compound	space group	system	theory	result	experiment
Rb₂(N₃)Br	R3̄m	-	r2SCAN meta-GGA	theoretical band gap Eg 4.42 eV	-
ordered ZnSn₀.₅Si₀.₅Sb₂	I4̄	start: r²SCAN	derived from G0W0 from r²SCAN	theoretical absolute difference between the G0W0 band gap and 0.8 eV 0.08 eV	-
Ru₂VGa	I4/mmm	-	r2SCAN meta-GGA	D_calc 10.06 g/cm^3; energy above the convex hull of competing phases 19 meV per atom; cohesion energy 5.56 eV per atom; DOS at the Fermi level 0.11 per eV per atom	-
grumiplucite (Bi₂HgS₄)	-	-	r²SCAN+rVV10	volume per atom 25.4 Å3/atom	volume 25.32 Å³/atom (diffraction)
Cs₃SbSe₄	P2₁/m	-	r²SCAN+rVV10	magnetic moment per atom 0.00 μ_B/atom	-
KSn₂I₅	I4/mcm	-	r²SCAN+rVV10	splitting between the top two valence bands at the VBM 0.22 eV; minimum interband spacing to the next-higher band over near-edge electron states 0.62 eV; minimum VB1–VB2 splitting over states near the VBM 0.00 eV; max(⟨me*⟩, ⟨mh*⟩) 1.65 mₑ; electron–hole directional contrast 5.6	-
Rb2Sn2O3	C2/c	-	r²SCAN+rVV10	volume per atom 22.6 Å3/atom	Rb2Sn2O3 (R-3m): volume 23.07 Å³/atom (diffraction)
Li₆Zn₂O₅	C2/m	-	r²SCAN+rVV10	enthalpy of formation -1.87 eV per atom	-